Task: estimate the HSE06 result for ordered Sn0.25Ge0.125Si0.625 [#35].
Answer: computed minimum direct band gap 0.696 eV, orientationally averaged effective hole mass (harmonic average) 0.161 m_e, Hill shear modulus 51.98 GPa, Young's modulus (Voigt–Reuss–Hill average) 127.2 GPa, Poisson's ratio (Hill) 0.224 and empirical-model Hv 7.849 GPa

Q: What does r2SCAN+D3(BJ) give for AgK2O4Sb [#82]?
A: The atomic volume is 17.8 Å³/atom.

Task: estimate the r2SCAN result for IrPd [P4/mmm].
Answer: calculated density 17.14 g/cm3, mean distance to the closest neighbouring atom 2.725 Å, lattice constant a 2.725 Å, cell parameter along the c axis 3.897 Å and mean Pd-site bond distance (CN = 12) 2.735 Å

Task: estimate the PBEsol result for ordered Sn0.125Si0.875 [#115] ((001) in-plane biaxial strain of +1%, no out-of-plane cell relaxation).
Answer: E_strain 2.503 meV per atom and ⟨σ_∥⟩ (tension positive) 1.888 GPa

Q: What does WC give for AlPbRe [#129] (remark: doubtful: it includes the strain energy of another functional's geometry)?
A: The E_f is 0.25 eV/atom.

Q: What does SevenNet-l3i5 (machine-learned potential) give for GeHfMo [#62] (remark: without LO-TO splitting)?
A: The ω_max(Γ) is 272 cm⁻¹.

Task: estimate the vdW-DF-cx result for LaN2STa [#99].
Answer: computed band gap 0.88 eV

Task: estimate the r2SCAN result for AsLa2O2SbZn2 [#99].
Answer: orientationally averaged effective hole mass (harmonic average) 0.310 m_e

Task: estimate the r2SCAN result for AgCa2Mg [#38] (remark: without LO-TO splitting).
Answer: ω_max(Γ) 237 cm⁻¹

Task: estimate the HSE06 result for Cd3Zn2Se3Te2 [Cm].
Answer: computed band gap 1.34 eV

Task: estimate the r2SCANh result for β-Mg2Si ([001] axis strained uniaxially by -1.2%).
Answer: computed minimum direct band gap 2.917 eV
As measured, unstrained Mg2Si (Fm-3m) has a smallest direct gap of 2.17 eV (roughly, at 77 K, by reflectivity).

Q: What does WC give for Ni2Si2Ta [#139]?
A: The D(E) averaged from about 0.2 eV below to about 0.2 eV above E_F is 0.493 states/eV per atom.